DFT results

crystal & symmetry & lab value & theory & V/N [A^3/atom] \\
\hline
Mo2N & P63/mmc & Mo2N (I41/amd): volume = 11.76 Å³/atom (diffraction) & TM & 12.0 \\
In2AlGaSe4 & I-42m & - & DFT-r2SCAN & 26.1 \\
ZrTaNb4N6 & P-6m2 & - & DFT-PBEsol & 10.6 \\
cubic Hf3N4 & - & volume = 10.75 Å³/atom (diffraction) & DFT (LDA) & 10.2 \\
NaSr2Nb3O10 & P4/mmm & - & DFT-r2SCAN & 14.5 \\
Au6Bi3Te2Se & Cm & - & DFT-PBEsol & 23.7 \\
MgSc2ZrN4 & I-42m & - & mBEEF & 14.4 \\
Na2YBiTe2Se2 & P2/m & - & r2SCAN+D3(BJ)-ATM & 29.0 \\